DFT results

(0 1 0)-oriented GeSiAs2O surface (Cc, #9), 12.7 Å film by HSE06@PBE → calculated energy band gap 1.5 eV
HfTiS2Se2 (P2/m, #10), two-dimensional crystal, 1 layer by rVV10 (remark: doubtful: the gap is so narrow that the bands may be crossed or inverted) → calculated energy band gap 0.1 eV
WMoS2Te2 (Cm, #8), two-dimensional crystal, 1 layer by HSE06@PBE → calculated energy band gap 1.7 eV
KTaS3 (R3m, #160) by HSE06@PBE → calculated energy band gap 1.0 eV
(0 1 0)-oriented ordered SnS0.5Te0.5 surface (Cm, #8), 8.5 Å film by DFT (PBEsol) → calculated energy band gap 0.7 eV
Sr2ZrTiO6 (P4/mmm, #123) by PBE+U → calculated energy band gap 2.6 eV
ZrTiO4 (C2/m), (100) surface, 15.4 Å film by DFT (PBE) → calculated energy band gap 1.9 eV; vs measured: bulk ZrTiO4 (alloy, Pbcn): band gap = 3.65 eV (diffuse reflectance at room temperature)
PtPdSi (P-62m) by DFT (PBEsol) → calculated energy band gap 0.0 eV
(0 1 0)-oriented MgAl5 surface (C2/m, #12), 8.8 Å film by DFT (PBEsol) → calculated energy band gap 0.0 eV
ZnWO4 (P2/c, #13) by hybrid DFT (HSE06) → calculated energy band gap 4.3 eV
AgIn, film, in (100) orientation,, about 7 Å thick (on the ordered crystal's own axes) by WC → calculated energy band gap 0.0 eV
AuGaTe2 (Cm, #8) by DFT (PBEsol) → calculated energy band gap 0.0 eV
(11-20)-oriented CdAs2O6 surface (P-31m, #162), 9.8 Å film by DFT (PBE) → calculated energy band gap 1.5 eV
ordered MoS1.5Te0.5, two-dimensional crystal by DFT (PBEsol) → calculated energy band gap 1.5 eV
(0 0 1)-oriented Ru surface (Fm-3m, #225), 9.5 Å film by DFT-LDA → calculated energy band gap 0.0 eV; vs measured: bulk Ru (hexagonal, P63/mmc): band gap = 0 eV (a metal, no gap)
InGaZnO4 (R3m) by PBE0+D4 → calculated energy band gap 3.5 eV; vs measured: InGaZnO4 (R-3m): band gap = 3.5 eV (single crystal)